[PET-OMat-S (machine-learned potential)] orthorhombic SrCaAsBr (Pmm2, #25), at the lattice parameters of SrCaAsI: G_VRH = 4.59 GPa, E_Hill = 12.34 GPa, VRH Poisson's ratio = 0.345, longitudinal sound speed in the polycrystalline material = 2.741 km/s, polycrystalline transverse sound velocity = 1.333 km/s, ΘD (elastic) = 125.0 K
[GGA-PBEsol] SbVN2Cl2, isolated sheet: electron work function = 5.66 eV
[GGA-PBEsol] hexagonal Na3As (P63/mmc, #194): volume per atom = 24.8 Å³/atom; vs experiment: volume = 25.17 Å³/atom (diffraction)
[GLLB-SC] orthorhombic KBiZr2O6 (Pmm2, #25): calculated energy gap = 5.95 eV
[PBE+D3(BJ)] trigonal Mo2Se3Te (P3m1, #156): volume per atom = 20.8 Å³/atom
[r²SCAN] orthorhombic Mg3SnSe2Te2 (Pmmm, #47), +1.5% strain applied along the [001] axis: lattice parameter a = 4.082 Å, b-axis lattice constant = 5.973 Å, cell length c = 8.376 Å, ρ_calc = 4.917 g/cm³, avg. NN distance rNN = 2.882 Å, shortest center-to-vertex distance in the Mg coordination polyhedron = 2.812 Å
[SevenNet-l3i5 (machine-learned potential)] antifluorite Be2Si: volume per atom = 12.3 Å³/atom
[GGA-PBEsol] orthorhombic HfZr2O6 (Immm, #71): lattice parameter a = 3.572 Å, b-axis lattice constant = 5.052 Å, cell length c = 10.71 Å, ρ_calc = 7.848 g/cm³, avg. NN distance rNN = 2.180 Å, shortest center-to-vertex distance in the O coordination polyhedron = 2.175 Å
[r²SCAN] Ag2NiSi2O6 (Fdd2): largest local spin magnetic moment μ_spin = 1.680 Bohr magnetons
[GGA-PBEsol] rhombohedral Al2CTe (R3m, #160): C44 = 20.52 GPa
[GGA-PBE] orthorhombic Ba3ZrHf2O9 (Cmmm, #65), at the lattice parameters of Ba3ZrTi2O9: avg. NN distance rNN = 2.225 Å, average distance from the Hf site to its 6 nearest neighbors = 2.056 Å
[GGA-PBEsol] LaLi2InO4 (C2/m), at 10 GPa: volume per atom = 11.3 Å³/atom
[GGA-PBE] tetragonal BaPbGe2O6 (P4/mmm, #123): formation energy from the elements = -1.61 eV/atom
[GFN1-xTB (tight binding)] orthorhombic WMo3S8 (Pmm2, #25) (remark: doubtful: it relaxed to a cell whose proportions differ from the given one's by over 8%): bulk modulus B0 = 56 GPa
[PW91] Pd2CuSb (P-6m2): electronic density of states near the Fermi level (within about 0.2 eV) = 0.464 states/eV per atom, mean Fermi speed = 6.624 10⁵ m/s
[GGA-PBE] monoclinic MgZnO2 (Pm, #6), under biaxial strain of +1% in the (010) plane: orientationally averaged effective hole mass (harmonic average) = 0.910 mₑ, strain energy = 1.312 meV atom⁻¹, ⟨σ∥⟩ (tension positive) = 1.688 GPa